First-principles data

| Formula | Symmetry | Case | Theory | Remark | Result | experiment |
|---|---|---|---|---|---|---|
| CsNi2Te3 | R-3m | compare: mixture | RPBE | - | volume in RPBE 34.47 Å³ per atom; formation energy in RPBE -0.403 eV per atom | - |
| NiAs-type BaO | P6$_3$/mmc, No. 194 | compare: structure | RPBE | - | volume in RPBE 21.73 Å³ per atom; formation energy in RPBE -2.328 eV per atom | BaO (NaCl type, Fm-3m): formation enthalpy = -553.5 kJ/mol (298 K) |
| Th2O3Te | P4/nmm | compare: mixture | RPBE | - | volume in RPBE 23.12 Å³ per atom; formation energy in RPBE -3.107 eV per atom | - |
| NaCu$_6$Rh$_9$O$_{18}$ | P31m, No. 157 | compare: mixture | RPBE | - | volume in RPBE 13.03 Å³ per atom; formation energy in RPBE -0.582 eV per atom; largest moment on an atom in RPBE 0.17 μB | - |
| Heusler Fe$_2$TiAl | - | compare: mixture | RPBE | - | volume in RPBE 12.66 Å³ per atom; formation energy in RPBE -0.410 eV per atom; largest moment on an atom in RPBE 0.66 μB | - |
| RhBe | Pm$\bar{3}$m, No. 221 | compare: elements | RPBE | - | volume in RPBE 10.95 Å³ per atom; formation energy in RPBE -0.603 eV per atom | - |
| TaMo$_7$Ge$_4$Si$_{12}$ | P4/mmm, No. 123 | compare: mixture | RPBE | - | volume in RPBE 14.35 Å³ per atom; formation energy in RPBE -0.361 eV per atom | - |
| Cs$_2$Sc$_5$Th$_3$As$_4$Te$_6$ | R$\bar{3}$m, No. 166 | compare: mixture | RPBE | - | volume in RPBE 30.59 Å³ per atom; formation energy in RPBE -1.227 eV per atom | - |
| TbFeSi | P4/nmm | compare: mixture | RPBE | 4f levels left out | volume in RPBE 18.31 Å³ per atom; formation energy in RPBE -0.587 eV per atom | - |
| Ca3MnN3 | P63/m | compare: structure | RPBE | - | volume in RPBE 16.67 Å³ per atom; formation energy in RPBE -0.718 eV per atom; largest moment on an atom in RPBE 1.44 μB | - |
| tetragonal YC$_2$ | - | compare: mixture | RPBE | - | volume in RPBE 14.33 Å³ per atom; formation energy in RPBE -0.192 eV per atom | volume = 13.95 Å³/atom (diffraction), formation enthalpy = -26 kcal/mol (298.15 K) |
| Fe2P-type Pt$_2$Ge | - | compare: structure | RPBE | - | volume in RPBE 16.16 Å³ per atom; formation energy in RPBE -0.339 eV per atom | - |